Simulation summary

Calculations on Ba3As2O8 (space group R-3m) with r²SCAN yield a calculated direct band gap of 5.254 eV.

Calculations on Li2MgBr4 (space group Cmmm) with RS-DDH yield a calculated direct band gap of 6.852 eV.

With LDA, we obtain for krypton (space group Fm-3m) a calculated direct band gap of 6.793 eV. In the lab, Kr (solid, Fm-3m) shows a band gap of 11.61 eV.

With PBEsol, we obtain for MgZn4Se2Te3 (space group R3m) (-2% uniaxial strain along [11-20]) a calculated direct band gap of 0.525 eV.

Calculations on BaSrGeAs2 (space group P21) (biaxially strained by +1.5% in the (001) plane) with SCAN+rVV10 yield a calculated direct band gap of 0.965 eV.

Calculations on C6H12Te2 (space group P-1) with HSE06+D3 yield a calculated direct band gap of 2.080 eV and a direction-averaged hole mass mh (harmonic mean) of 2.420 m0.

Calculations on CaSnS3 (space group Cmcm) with PBEsol yield a calculated direct band gap of 0.502 eV. Experiment gives CaSnS3 (orthorhombic, Pnma) a band gap of 1.72 eV (film).

Calculations on LaAg3Sb2 (space group P-3m1) with SCAN (remark: doubtful: the gap is so narrow that the bands may be crossed or inverted) yield a calculated direct band gap of 0.471 eV.

Calculations on CSi3 (space group P-4m2) with HSE06 yield a calculated direct band gap of 0.688 eV.

With PBEsol, we obtain for post-aragonite barium carbonate a calculated direct band gap of 4.623 eV.

Calculations on BeMg3S2Se2 (space group R3m) (-1.5% biaxial strain in the (10-10) plane) with PBEsol yield a calculated direct band gap of 2.397 eV.

With HSE06, we obtain for Hg2Cd4S3Se3 (space group P3m1) (at 1 GPa) a calculated direct band gap of 1.005 eV.

With TM, we obtain for SrPbMgH6 (space group P3m1) (+1.2% shear strain between [0001] and [1-100]) a calculated direct band gap of 2.393 eV.

With DD-RSH-CAM, we obtain for SrLa2HfO6 (space group R-3) a calculated direct band gap of 6.937 eV.

With TPSS, we obtain for Cu2SnZnO4 (space group P2/m) (at 16 GPa) a calculated direct band gap of 0.742 eV.

Calculations on CsH3Zn2S2O10 (space group C2/m) with HLE17 yield a calculated direct band gap of 5.585 eV.

Calculations on baddeleyite titanium(IV) oxide with HSE06 yield a calculated direct band gap of 3.781 eV. Experimentally, TiO2 (anatase, I41/amd) has a smallest direct gap of 3.98 eV (experiment quoted from earlier work).

Calculations on NiPt3Se4 (space group Fmmm) with HSE06 (remark: doubtful) yield a calculated direct band gap of 0.862 eV.

With LDA, we obtain for Cs2AgCoCl6 (space group P-3m1) a calculated direct band gap of 0.611 eV.

With optB88-vdW, we obtain for ordered Zr0.5Ti0.5GeO4 (space group I-4) (biaxially strained by +2.4% in the (001) plane, cell otherwise fixed) a calculated direct band gap of 2.516 eV.

Calculations on Mg3La2LuN3O3 (space group C2/m) with PBEsol yield a calculated direct band gap of 0.917 eV.

With HSE06, we obtain for AISe (space group P42/m) a calculated direct band gap of 3.562 eV, an arithmetic mean of the Voigt and Reuss shear moduli of 2.87 GPa, a Hill-averaged Young's modulus of 7.12 GPa, an elastic constant C11 of 7.90 GPa, an elastic constant C12 of -1.66 GPa and an elastic constant C13 of 1.66 GPa. When AgInSe2 (I-42d) is measured, the band gap is 1.2 eV (polycrystal, 295 K, optical transmittance).

With TASK, we obtain for cubic lanthanum gallium oxide a calculated direct band gap of 5.014 eV. In experiments on LaGaO3 (orthorhombic perovskite, Pnma), the band gap is 4.4 eV.

Calculations on B4NP2As (space group Pm) with GAM yield a calculated direct band gap of 0.516 eV.